Simulation summary

crystal & symmetry & case & theory & remark & result & observed \\
\hline
Al1 As1 Au3 Cd3 & Pmm2 & constrained to the Pt$_{3}$Cd$_{3}$AlAs lattice & r²SCAN+rVV10 & - & density of states within about 0.2 eV of the Fermi energy 0.254 states/eV per atom & - \\
alpha-Ag$_{3}$VO$_{4}$ & - & biaxially strained by -2.25% in the (001) plane & r²SCAN+rVV10 & - & calculated electronic band gap 1.10 eV & - \\
ordered Mg$_{0.25}$Cd$_{0.5}$Zn$_{0.25}$O & P3m1 & - & PBE & - & calculated direct gap E$_{g}$,dir 0.407 eV & - \\
ScAl3N4 & Cm & - & PET-OMAD-S (machine-learned potential) & - & average volume per atom 11.3 Å³ per atom & - \\
Ge2 Ni3 Ru1 Si2 & Pm & - & PET-OMat-S (machine-learned potential) & - & compression modulus 161 GPa & - \\
KFeSi3O8 & P-1 & - & r²SCAN & - & maximum atom-resolved spin moment 4.100 μ_B & - \\
Y1 Zn5 & P6/mmm & - & PBE & - & average volume per atom 17.2 Å³ per atom & volume = 17.00 Å³/atom (diffraction) \\
Nb2 O8 Ti1 V1 & Pmmm & - & LDA & - & magnetic moment 0.18 μB per atom & - \\
Cr3InN4 & Pm-3m & - & PBE & not the ground state & magnetic moment 1.10 μB per atom & - \\
Ge1 O6 Si2 & C222 & - & LDA & - & average volume per atom 14.5 Å³ per atom & - \\
B2 La3 N3 Ni2 & I4/mmm & biaxially strained by +2.4% in the (001) plane & r²SCAN & - & average volume per atom 14.4 Å³ per atom & unstrained B2 La3 N3 Ni2 (I4/mmm): volume = 14.38 Å³/atom (diffraction) \\
C2 Nb1 P1 & P6$_{3}$mc & - & r²SCAN & - & calculated electronic band gap 0.00 eV & - \\
ordered Mg$_{0.5}$Zn$_{0.5}$GeO$_{3}$ & R3 & - & PBEsol & - & compression modulus 177 GPa & - \\
tetragonal SnP & - & (001) in-plane biaxial strain of -3%, no out-of-plane cell relaxation & PBE & - & average distance from each atom to its closest neighbor 2.612 Å; shortest P nearest-neighbour distance 2.612 Å; longest P–neighbour distance in the first coordination sphere 2.687 Å & - \\
B2 N1 P1 & P$\bar{4}$m2 & biaxially strained by -1.6% in the (001) plane & PBE+D3 & - & hole eff. mass (directional harmonic avg.) 0.261 m0; strain energy 7.113 meV per atom; mean in-plane stress (negative in compression) -8.454 GPa & - \\
ordered Ta$_{0.5}$Nb$_{0.5}$N & Imm2 & Imm2 chemical order, 58% hetero-pairs & LDA & doubtful: it includes the strain energy of another functional's geometry & formation enthalpy -1.55 eV atom⁻¹ & - \\